Calculated properties

Li4CuFeCl8 (space group C2/m), Zn substituting for Li (site 2 of 2), 1 in 8 / DFT (PBEsol) / substitution energy: 1.74 eV
ε-GaTe, two-dimensional crystal, 1 ML / PBE+rVV10L / electron affinity: 3.84 eV
Ag2Nb2N3F3 (space group C2, no. 5) / DFT (PBEsol) / mean distance from Ag to its 3 nearest neighbours: 2.333 Å
Ga4AlAs2Sb3 (space group R3m), neutral Ga vacancy (site 1 of 4), 30-atom cell, from the pure elements / r2SCAN meta-GGA (remark: doubtful: it includes the strain energy of another functional's geometry) / defect formation energy: 3.15 eV
rhombohedral LaAlO3 (space group R-3c, no. 167), Cd_Al defect, 1/8 substitution / DFT (PBE) / net spin moment of the cell: 1 μB / largest spin moment on one atom: 0.117 μB
SnGeO4 (space group I-4m2), Bi substituting for Sn, 1 in 5 / WC (remark: doubtful: the moment doesn't fit the electron count, so bands are partly filled on this k-mesh) / net spin moment of the cell: 0.594 μB / largest spin moment on one atom: 0.090 μB
TaMoS4 (space group P-6m2, no. 187), neutral V_Mo defect, +1% biaxial (0001) strain, 24-atom supercell, elemental reference states / MACE-MPA-0 (machine-learned potential) (remark: doubtful: it includes the strain energy of another functional's geometry) / defect formation energy: 5.21 eV
ZnSiS3 (space group Cc), (010) surface, 16.7 Å film / DFT (PBEsol) / electron affinity: 4.31 eV
YScN2 (space group P4/mmm, no. 123), (110) face, film thickness 9.4 Å / PET-OMAD-S (machine-learned potential) / surface energy: 1.06 J/m2
Ti3Al (space group P63/mmc), (0001) surface, 11.5 Å film / DFT-LDA (remark: doubtful: it includes the strain energy of another functional's geometry) / surface energy: 2.27 J/m2
NbN (space group I41md) / DFT (PBE) / volume: 11.0 Å³/atom; vs measured: NbN (Fm-3m): volume 10.47 Å³/atom (diffraction)
InW (space group Pm-3m, no. 221) / DFT (PBE) / density: 13.58 g/cm³ / mean distance to the nearest neighbour: 2.873 Å / mean distance from W to its 8 nearest neighbours: 2.873 Å / mean distance from In to its 8 nearest neighbours: 2.873 Å